Calculated properties

LDA gives LaYCN2O2 (P3m1) (external pressure of 5 GPa) a volume of 14.1 A^3/atom.

Experiment gives Sb2O3 (Fd-3m) a volume of 17.34 Å³/atom (diffraction). r²SCAN gives Sb2O3 (P31c) a volume of 16.1 A^3/atom.

PBEsol predicts that Zn2PbSeS3 (Cm) has a formation energy from the elements of -0.44 eV per atom.

r2SCAN+D3(BJ) gives Mg2ZnN2 (magnesium zinc nitride) (C2/m) a formation energy from the elements of -0.64 eV per atom.